Simulation summary

formula	space group	system	method	remark	result	experiment
orthorhombic nickel monosilicide (NiSi)	No. 59	(110) surface, 6.6 Å thick film	DFT (LDA)	-	surface energy σ 1.32 J/m^2	-
(100)-oriented orthorhombic HfPtGe2 surface	No. 31	7.6 Å thick film	BLYP	-	near-Fermi-level density of states (DOS, window half-width ≈ 0.2 eV) 0.560 states/eV per atom	-
HgS	-	(110) film, about 12 Å thick	DFT-PBEsol	-	unit-cell edge length a 4.168 Å; b-axis length 5.894 Å; mean nearest-neighbour distance 2.486 Å; height difference Δz between the highest and lowest atoms 10.70 Å	-
orthorhombic Ag5AuInSn	No. 24	-	PET-MAD-S 1.6 (machine-learned potential)	-	average volume per atom 18.7 Å^3/atom	-
(001)-oriented monoclinic Pt3Au surface	No. 15	9.1 Å thick film	DFT-PBE	-	near-Fermi-level density of states (DOS, window half-width ≈ 0.2 eV) 1.315 states/eV per atom	-
trigonal InGaS2	No. 156	two-dimensional structure, layer count 2	DFT (r2SCAN)	doubtful	conduction band minimum below the vacuum level 4.71 eV	-
L10 NiFe	P4/mmm	-	DFT (LDA)	-	net magnetization 1.64 μB per atom	NiFe (alloy, Fm-3m): saturation moment per atom 1.64 μB (magnetic induction)
Na2TaNbO6	R3	-	DFT (r2SCAN)	-	heat of formation -2.86 eV per atom	-
L12 Ag3In	No. 221	neutral hydrogen at an interstitial site (H_{i}), supercell size: 32 atoms	PBEsol+D3(BJ)	doubtful: the k-mesh, or the interpolation on it, may be too coarse	near-Fermi-level density of states (DOS, window half-width ≈ 0.4 eV) 0.287 states/eV per atom	-
orthorhombic Sc2InN3	No. 71	neutral scandium-on-indium antisite defect (Sc_{In}), 30-site supercell, all Δμ = 0 relative to the elemental phases	PET-OMat-S (machine-learned potential)	-	ΔE_f -4.66 eV	-
layered LiMoO2	No. 166	-	revPBE	-	near-Fermi-level density of states (DOS, window half-width ≈ 0.2 eV) 0.245 states/eV per atom; mean Fermi velocity ⟨v_F⟩ 6.595 10⁵ m/s	-
rhombohedral BiSbSeTe2	No. 160	two-dimensional structure, layer count 3	PBE+D3(BJ)	-	energy of cleavage 0.45 J/m^2	-
cubic K2TaBiO6	No. 225	-	DFT-PBE	doubtful: the gap is so narrow that the bands may be inverted	electron band mass 0.25 m₀	-
monoclinic Al3P2As	No. 8	sulfur at the phosphorus position (S_{P}) (site 2 of 4), S doping level: 12.5%	hybrid DFT (HSE06)	-	calculated largest E_g near the Fermi energy 1.902 eV; calculated energy gap between occupied and unoccupied states 0.000 eV	-
orthorhombic zirconium titanate (ZrTiO4)	No. 51	(100) surface, 9.7 Å thick film	r²SCAN+D3(BJ)	-	ionization energy 6.68 eV	-
monoclinic Si4CGe3	No. 6	neutral silicon vacancy defect (Vac_{Si}) (site 1 of 8), 32-site supercell, all Δμ = 0 relative to the elemental phases	PW91	doubtful: it includes the strain energy of another functional's geometry	ΔE_f 1.40 eV	-
Pd	-	(10-10) film, about 9 Å thick	DFT-PBE	-	near-Fermi-level density of states (DOS, window half-width ≈ 0.2 eV) 1.654 states/eV per atom	-
hexagonal NbMoS4	No. 187	neutral molybdenum vacancy defect (Vac_{Mo}), supercell size: 24 atoms	PBE+D3(BJ)	-	average nearest-neighbor outward relaxation at the defect site 0.042 Å; maximum atomic displacement in the host lattice 0.059 Å	-
tetragonal MgCdSi2As4	No. 82	-	r²SCAN+D3(BJ)	doubtful: it includes the strain energy of another functional's geometry	ΔH_mix relative to CdSiAs2 (I-42d) and MgSiAs2 (I-42d) -1.644 meV/atom	-
monoclinic HfZr2TiO8	No. 3	sulfur at the oxygen position (S_{O}) (site 2 of 4), sublattice concentration 1/32	DFT-PBEsol	-	calculated largest E_g near the Fermi energy 2.429 eV; calculated energy gap between occupied and unoccupied states 2.429 eV	-
trigonal In3AlN4	No. 156	-	SCAN	-	calculated largest E_g near the Fermi energy 0.646 eV; calculated energy gap between occupied and unoccupied states 0.646 eV	-
6H-carborundum	No. 186	phosphorus at the silicon position (P_{Si}) (site 1 of 3), sublattice concentration 1/24	HSE06+D3(BJ)	-	calculated largest E_g near the Fermi energy 2.491 eV; calculated energy gap between occupied and unoccupied states 0.000 eV	undoped SiC (6H, P63mc): band gap 3.03 eV (300 K)
tetragonal hafnium(IV) sulfide (HfS2)	No. 122	-	DFT (r2SCAN)	doubtful	unit-cell edge length a 5.877 Å	-
monoclinic Cd5S2SeTe2	No. 8	chlorine at the sulfur position (Cl_{S}) (site 2 of 2), sublattice concentration 1/6	r²SCAN+D3(BJ)-ATM	doubtful: the moment doesn't fit the electron count, so bands are partly filled on this k-mesh	calculated largest E_g near the Fermi energy 0.424 eV; calculated energy gap between occupied and unoccupied states 0.000 eV	-
trigonal HfTi2N3	No. 164	-	PET-MAD-S 1.6 (machine-learned potential)	without LO-TO splitting	highest phonon wavenumber at q = 0 (without LO–TO splitting) 559 1/cm	-
(11-20)-oriented rhombohedral Mg2AsI surface	No. 160	4.4 Å thick film	DFT-PBE	-	ionization energy 5.23 eV	-
MoPb2	P3212	P substituting for Pb, 1 in 18	DFT-PBEsol	-	unit-cell edge length a 5.466 Å; c 7.496 Å; ⟨d_NN⟩ (dopant site, 14-fold coordination) 3.223 Å; atomic volume change ΔΩ/Ω_0 -0.008 %	-
hexagonal Ti6BSi2	No. 189	-	DFT-PBEsol	-	near-Fermi-level density of states (DOS, window half-width ≈ 0.4 eV) 0.700 states/eV per atom	-
monoclinic hafnium titanate (HfTiO4)	No. 4	neutral hafnium vacancy defect (Vac_{Hf}), supercell size: 24 atoms	DFT-PBEsol	doubtful	highest spin moment of any atom 0.722 μ_B	-
(11-20)-oriented trigonal Si2CGe surface	No. 156	6.8 Å thick film	DFT-PBE	-	ionization energy 4.38 eV	-
LiLa3Ag4	Im-3m	-	PET-OMAD-S (machine-learned potential)	-	bulk modulus 50 GPa	-
tetragonal KNaAu2	No. 123	-	RPBE	-	average volume per atom 28.5 Å^3/atom	-